Simulation summary

Q: What does r²SCAN+D3(BJ) give for a nanosheet of β-InSe (No. 194) (3 layers)?
A: The electron affinity is 4.5 eV.
Experiment gives InSe (layered, R3m) an electron affinity of 4.45 eV (few layers).

Q: What does PBEsol give for N at the O position (5-fold site) in orthorhombic SrRuO₃ (No. 74) (1 in 18)?
A: The substitution energy is 2.2 eV.

Task: estimate the PBEsol result for ZnCdTi3O8 (R3m).
Answer: volume 12 Å³/atom

Task: estimate the r²SCAN result for a (100) film of PdSi (about 11 Å thick).
Answer: work function 4.9 eV